DFT results

Q: What does r²SCAN give for YRuGa3 (Pm-3m)?
A: The atomic volume is 17.4 Å³ per atom.

Task: estimate the r²SCAN result for YbClF (P4/nmm).
Answer: atomic volume 17.2 Å³ per atom

Q: What does r²SCAN give for LaIr2As2 (P4/nmm)?
A: The atomic volume is 18.7 Å³ per atom.

Q: What does r²SCAN give for CaUO4 (R-3m)?
A: The atomic volume is 12.7 Å³ per atom.

Task: estimate the r²SCAN result for SrMoO4 (P21/c).
Answer: atomic volume 15.6 Å³ per atom
In the lab, SrMoO4 (I41/a) shows a volume of 14.64 Å³/atom (298 K, diffraction).

Task: estimate the r²SCAN+U result for NiGaO3 (P-1).
Answer: atomic volume 9.4 Å³ per atom

Task: estimate the r²SCAN result for BaDy2PdO5 (P4/mbm).
Answer: atomic volume 13.8 Å³ per atom
Experiment gives BaDy2PdO5 (P4/mbm) a volume of 13.93 Å³/atom (diffraction).

Q: What does r²SCAN+rVV10 give for ordered MgTe0.5S0.5 (I-42d)?
A: The atomic volume is 27.4 Å³ per atom.

Q: What does r²SCAN give for LiLa4AuO8 (Cmmm)?
A: The atomic volume is 14.8 Å³ per atom.
Measurements on LiLa4AuO8 (Cmmm) find a volume of 14.80 Å³/atom (diffraction).

Q: What does r²SCAN give for Sr2PtTiO6 (I4/m)?
A: The atomic volume is 12.1 Å³ per atom.

Task: estimate the r²SCAN result for LiSiON (Pca21).
Answer: atomic volume 9.8 Å³ per atom

Q: What does r²SCAN give for A15 Mo3Ge?
A: The atomic volume is 15.0 Å³ per atom.

Task: estimate the r²SCAN result for Ca2PbO4 (Pbam).
Answer: atomic volume 13.8 Å³ per atom
When it is measured, the volume is 13.73 Å³/atom (diffraction).

Task: estimate the r²SCAN result for YbNiAl2 (Cmcm).
Answer: atomic volume 17.6 Å³ per atom
In experiments on YbNiAl2 (Cmcm), the volume is 17.04 Å³/atom (293 K, diffraction).

Task: estimate the r²SCAN+rVV10 result for BaY2S4 (Pnma).
Answer: atomic volume 25.5 Å³ per atom

Task: estimate the r²SCAN result for CuRu3O12 (R3c).
Answer: atomic volume 18.1 Å³ per atom